{"compound": "Zr3RhGa5", "space_group": "P-62m", "method": "PBEsol", "elastic stiffness c33 [GPa]": 218.2, "elastic stiffness c44 [GPa]": 109.5, "ν_VRH": 0.271, "polycrystalline longitudinal sound velocity [km s⁻¹]": 5.488, "polycrystalline shear wave velocity [km s⁻¹]": 3.077, "Debye temperature from elastic wave velocities [K]": 397.7}
{"compound": "CoIn2", "space_group": "I4/mcm", "method": "PBEsol", "elastic stiffness c33 [GPa]": 76.83, "elastic stiffness c44 [GPa]": 43.08, "ν_VRH": 0.166, "polycrystalline longitudinal sound velocity [km s⁻¹]": 3.631, "polycrystalline shear wave velocity [km s⁻¹]": 2.299, "Debye temperature from elastic wave velocities [K]": 286.0}
{"compound": "Ga2AlBSb4", "space_group": "P3m1", "method": "LDA", "elastic stiffness c33 [GPa]": 150.8, "elastic stiffness c44 [GPa]": 30.89, "ν_VRH": 0.252, "Vickers hardness (empirical model) [GPa]": 5.639, "polycrystalline longitudinal sound velocity [km s⁻¹]": 4.542, "polycrystalline shear wave velocity [km s⁻¹]": 2.616}
{"compound": "Fr3TeSe", "space_group": "P-6", "method": "PBEsol", "elastic stiffness c33 [GPa]": 19.16, "elastic stiffness c44 [GPa]": 7.80, "ν_VRH": 0.301, "polycrystalline longitudinal sound velocity [km s⁻¹]": 1.886, "polycrystalline shear wave velocity [km s⁻¹]": 1.006, "Debye temperature from elastic wave velocities [K]": 91.99}
{"compound": "MgInAlO4", "space_group": "R3m", "method": "vdW-DF-cx", "elastic stiffness c33 [GPa]": 254.8, "elastic stiffness c44 [GPa]": 59.20, "ν_VRH": 0.327, "polycrystalline longitudinal sound velocity [km s⁻¹]": 7.036, "polycrystalline shear wave velocity [km s⁻¹]": 3.564, "Debye temperature from elastic wave velocities [K]": 527.0}
{"compound": "Pd4Au4Ge", "space_group": "I4/mmm", "method": "HSE12s", "elastic stiffness c33 [GPa]": 126.7, "elastic stiffness c44 [GPa]": 33.55, "ν_VRH": 0.407, "polycrystalline longitudinal sound velocity [km s⁻¹]": 3.186, "polycrystalline shear wave velocity [km s⁻¹]": 1.260, "Debye temperature from elastic wave velocities [K]": 167.5}
{"compound": "Mg2ScCu3", "space_group": "P4/mmm", "method": "PBEsol", "elastic stiffness c33 [GPa]": 101.1, "elastic stiffness c44 [GPa]": 58.58, "ν_VRH": 0.305, "polycrystalline longitudinal sound velocity [km s⁻¹]": 5.040, "polycrystalline shear wave velocity [km s⁻¹]": 2.669, "Debye temperature from elastic wave velocities [K]": 355.2}
{"compound": "SrSi2", "space_group": "P6_3mc", "expt.": "SrSi2 (P4332): Debye temperature = 380 K (polycrystal, from elastic constants, quoted from Hashimoto et al.)", "method": "SOGGA", "elastic stiffness c33 [GPa]": 107.0, "elastic stiffness c44 [GPa]": 42.65, "ν_VRH": 0.243, "polycrystalline longitudinal sound velocity [km s⁻¹]": 5.822, "polycrystalline shear wave velocity [km s⁻¹]": 3.394, "Debye temperature from elastic wave velocities [K]": 391.5}
{"compound": "CsAg2RhCl6", "space_group": "R-3", "method": "PBEsol", "elastic stiffness c33 [GPa]": 19.62, "elastic stiffness c44 [GPa]": 4.10, "ν_VRH": 0.352, "polycrystalline longitudinal sound velocity [km s⁻¹]": 2.645, "polycrystalline shear wave velocity [km s⁻¹]": 1.264, "Debye temperature from elastic wave velocities [K]": 137.3}
{"compound": "ZrTi2CuN", "space_group": "P4/mmm", "method": "PBEsol", "elastic stiffness c33 [GPa]": 369.1, "elastic stiffness c44 [GPa]": 69.89, "ν_VRH": 0.273, "polycrystalline longitudinal sound velocity [km s⁻¹]": 6.977, "polycrystalline shear wave velocity [km s⁻¹]": 3.899, "Debye temperature from elastic wave velocities [K]": 532.1}
{"compound": "Mg2Zn4S5Te", "space_group": "P3", "method": "HSE06", "elastic stiffness c33 [GPa]": 107.2, "elastic stiffness c44 [GPa]": 22.77, "ν_VRH": 0.319, "polycrystalline longitudinal sound velocity [km s⁻¹]": 5.141, "polycrystalline shear wave velocity [km s⁻¹]": 2.651, "Debye temperature from elastic wave velocities [K]": 314.3}
{"compound": "NbWSe2Te2", "space_group": "P3m1", "method": "rVV10", "elastic stiffness c33 [GPa]": 53.76, "elastic stiffness c44 [GPa]": 7.63, "ν_VRH": 0.287}
{"compound": "BaSrAsBr", "space_group": "R3m", "method": "PBEsol", "elastic stiffness c33 [GPa]": 52.07, "elastic stiffness c44 [GPa]": 9.39, "ν_VRH": 0.293, "polycrystalline longitudinal sound velocity [km s⁻¹]": 3.156, "polycrystalline shear wave velocity [km s⁻¹]": 1.708, "Debye temperature from elastic wave velocities [K]": 173.9}
{"compound": "Te", "space_group": "P3121", "system": "at 2 GPa", "expt.": "Te (P3121) at ambient pressure: longitudinal speed of sound = 2610 m/s; Te (P3221) at ambient pressure: transverse speed of sound = 1.41 km/s (polycrystal, 98% dense, ultrasonic pulse-echo), Debye temperature = 152 K (calorimetric, handbook value); Te (hexagonal, P3121) at ambient pressure: Poisson's ratio = 0.33; Te (trigonal, P3121) at ambient pressure: C33 = 72.2 GPa (single crystal), C44 = 31.4 GPa (adiabatic)", "method": "r2SCAN", "elastic stiffness c33 [GPa]": 86.72, "elastic stiffness c44 [GPa]": 41.12, "ν_VRH": 0.248, "polycrystalline longitudinal sound velocity [km s⁻¹]": 3.083, "polycrystalline shear wave velocity [km s⁻¹]": 1.785, "Debye temperature from elastic wave velocities [K]": 184.3}
{"compound": "HfVN2", "space_group": "P-6", "method": "PBEsol", "elastic stiffness c33 [GPa]": 758.1, "elastic stiffness c44 [GPa]": 147.3, "ν_VRH": 0.247, "polycrystalline longitudinal sound velocity [km s⁻¹]": 6.999, "polycrystalline shear wave velocity [km s⁻¹]": 4.057, "Debye temperature from elastic wave velocities [K]": 620.8}
{"compound": "YNiRh", "space_group": "P-6m2", "method": "PBEsol", "elastic stiffness c33 [GPa]": 135.5, "elastic stiffness c44 [GPa]": 43.91, "ν_VRH": 0.338, "polycrystalline longitudinal sound velocity [km s⁻¹]": 4.878, "polycrystalline shear wave velocity [km s⁻¹]": 2.416, "Debye temperature from elastic wave velocities [K]": 309.7}
{"compound": "Li2TlSbO4", "space_group": "I-42m", "method": "GAM", "elastic stiffness c33 [GPa]": 54.24, "elastic stiffness c44 [GPa]": 15.43, "ν_VRH": 0.338, "polycrystalline longitudinal sound velocity [km s⁻¹]": 3.514, "polycrystalline shear wave velocity [km s⁻¹]": 1.736, "Debye temperature from elastic wave velocities [K]": 233.2}
{"compound": "Ti3Co2Cu3", "space_group": "P-62m", "method": "PBEsol", "elastic stiffness c33 [GPa]": 227.0, "elastic stiffness c44 [GPa]": 67.80, "ν_VRH": 0.314, "polycrystalline longitudinal sound velocity [km s⁻¹]": 5.946, "polycrystalline shear wave velocity [km s⁻¹]": 3.096, "Debye temperature from elastic wave velocities [K]": 438.9}
{"compound": "RbAgS", "space_group": "P4/nmm", "method": "PBEsol", "elastic stiffness c33 [GPa]": 42.20, "elastic stiffness c44 [GPa]": 12.54, "ν_VRH": 0.291, "polycrystalline longitudinal sound velocity [km s⁻¹]": 3.143, "polycrystalline shear wave velocity [km s⁻¹]": 1.705, "Debye temperature from elastic wave velocities [K]": 195.1}
{"compound": "K3Sc2AlSb3H3", "space_group": "R3", "method": "PBEsol", "elastic stiffness c33 [GPa]": 17.60, "elastic stiffness c44 [GPa]": 10.49, "ν_VRH": 0.334, "polycrystalline longitudinal sound velocity [km s⁻¹]": 3.197, "polycrystalline shear wave velocity [km s⁻¹]": 1.597, "Debye temperature from elastic wave velocities [K]": 177.1}
{"compound": "Mo8Pd", "space_group": "I4/mmm", "method": "PBEsol", "elastic stiffness c33 [GPa]": 421.2, "elastic stiffness c44 [GPa]": 85.05, "ν_VRH": 0.358, "polycrystalline longitudinal sound velocity [km s⁻¹]": 5.941, "polycrystalline shear wave velocity [km s⁻¹]": 2.791, "Debye temperature from elastic wave velocities [K]": 376.4}
{"compound": "WMo5Al2", "space_group": "P-4m2", "method": "PBEsol", "elastic stiffness c33 [GPa]": 476.7, "elastic stiffness c44 [GPa]": 112.9, "ν_VRH": 0.268, "polycrystalline longitudinal sound velocity [km s⁻¹]": 6.516, "polycrystalline shear wave velocity [km s⁻¹]": 3.671, "Debye temperature from elastic wave velocities [K]": 493.7}
{"compound": "Pd5Cd", "space_group": "P4/mmm", "method": "PBEsol", "elastic stiffness c33 [GPa]": 209.3, "elastic stiffness c44 [GPa]": 85.65, "ν_VRH": 0.383, "polycrystalline longitudinal sound velocity [km s⁻¹]": 4.505, "polycrystalline shear wave velocity [km s⁻¹]": 1.959, "Debye temperature from elastic wave velocities [K]": 266.1}
{"compound": "MgNb2B6", "space_group": "P6/mmm", "method": "PBEsol", "elastic stiffness c33 [GPa]": 463.1, "elastic stiffness c44 [GPa]": 233.7, "ν_VRH": 0.145, "polycrystalline longitudinal sound velocity [km s⁻¹]": 10.08, "polycrystalline shear wave velocity [km s⁻¹]": 6.495, "Debye temperature from elastic wave velocities [K]": 1018}